Computed values

rhombohedral Bi2YSe4 (space group R-3m), start: r²SCAN / G0W0 from r2SCAN / G0W0 electron lifetime at 2 eV: 1.8 fs / G0W0 electron inelastic scattering length at 2 eV: 0.6 nm / G0W0 hole lifetime at 2 eV: 11.0 fs / hole λ_inel (2 eV, G₀W₀): 2.9 nm / G0W0 electron inelastic scattering length at 5 eV: 0.8 nm
perovskite InBiO3 (space group Pna21) / HSE06 / mean atomic volume: 14.2 A^3/atom [experiment: volume 13.99 Å³/atom (diffraction)]
orthorhombic BaBeC2N4 (space group Pnma) / r2SCAN+rVV10 / net spin moment: 0.00 μ_B/atom
monoclinic AuAgSiSe3 (space group P21/c) / r2SCAN+rVV10 / bulk modulus: 24 GPa
CaMo2O7 (space group P21), (010) surface / r2SCAN / surface formation energy: 0.18 J m-2
hexagonal Hf6AlN4 (space group P63/mmc) / r2SCAN / bulk modulus: 205 GPa
MgCd3Sb8 (space group C222), temperature: 600, bands: hse06, carriers: holes, doping: 19 / phonons at Γ and the response to a field (r2SCAN+rVV10) / static dielectric constant used in AMSET: 22.7 / effective polar optical phonon energy: 11 meV
La4As2O4S5 (space group P1) / HSE06 / computed band gap: 2.06 eV
cubic HgNi (space group Pm-3m), (110) facet, spin-unpolarized / r2SCAN / surface formation energy: 1.01 J m-2
trigonal V5MnCl12 (space group P-3m1) / r2SCAN+U+rVV10 / mean atomic volume: 21.9 A^3/atom
hexagonal TaTi2HfN4 (space group P-6m2) / r2SCAN / bulk modulus: 300 GPa
K6Mg3As4S12 (space group I-43d), (100) surface / r2SCAN (remark: may be polar) / surface formation energy: 0.43 J m-2
Ru / r2SCAN / mean atomic volume: 13.5 A^3/atom [experiment: volume 13.55 Å³/atom (diffraction)]
orthorhombic WY2O6 (space group P212121) / r2SCAN / degree of cancellation of the positive thermal expansivity contribution by negative-γ phonon modes at room temperature (r2SCAN meta-GGA): 0.00 % / fully quasi-harmonic mean linear thermal expansivity at room temperature computed with r2SCAN: 6.8 ×10⁻⁶ K⁻¹
cubic ZnGd3O (space group Pm-3m) / r2SCAN / maximum atomic magnetic moment μ_max: 6.97 Bohr magnetons / magnetic polarization J: 0.00 T / spin polarization ratio at the Fermi energy (absolute value): 0.00 % / magnetic energy difference ΔE = E_other − EFM (lowest-energy other order): -16 meV per magnetic atom
triclinic Si3F10 (space group P1) / HSE06 / formation enthalpy: -3.14 eV atom⁻¹
orthorhombic AgSi2SbAs2 (space group Cmc21) / HSE06+D3 / net spin moment: 0.00 μ_B/atom
K2Zn3Sn2Sb6 (space group I-43m), interstitial Zn / r2SCAN / change in total cell magnetisation on addition of one zinc atom: 0.00 Bohr magnetons
orthorhombic AlTi2Ge3 (space group Amm2) / r2SCAN / G: 88 GPa / Young's modulus E: 213 GPa
trigonal Ga4Mg7Ba2Rb2F24 (space group P-3m1) / r2SCAN / mean atomic volume: 13.2 A^3/atom
Li2Pd2H3 (space group Cmmm) / r2SCAN / formation enthalpy: -0.39 eV atom⁻¹
Ac3Au3Sb4 (space group I-43d) / r2SCAN / mean atomic volume: 28.6 A^3/atom
Hf3Ta2C5 (space group Immm) / r2SCAN / mean atomic volume: 11.9 A^3/atom
GaN (space group F-43m), temperature: 300 / Boltzmann equation in PET-MAD, on a structure that the potential relaxed and DFT didn't / relative coherence contribution to the lattice thermal conductivity at room temperature (BTE, machine-learned potential): 1.00 % / 4ph share of the total scattering rate of heat-carrying phonons at room temperature (phonon BTE with an ML potential): 7.0 % / phonon mean free path at 50% cumulative lattice thermal conductivity at room temperature (BTE, machine-learning potential): 263.9 nm / κ_lat (a axis, 300 K, MLIP-BTE): 219.95 W m⁻¹ K⁻¹ / κph,b (300 K, MLIP + BTE): 219.95 W m⁻¹ K⁻¹ / c-axis lattice thermal conductivity at room temperature from the Boltzmann transport equation with a machine-learned potential: 219.95 W m⁻¹ K⁻¹ [experiment: GaN (P63mc): thermal conductivity 2 W/(cm K) (single crystal, 1e+18 carriers per cm³, in the basal plane, 298 K, n-type, laser flash), thermal conductivity 2 W/(cm K) (single crystal, 1e+18 carriers per cm³, along c, 298 K, n-type, laser flash)]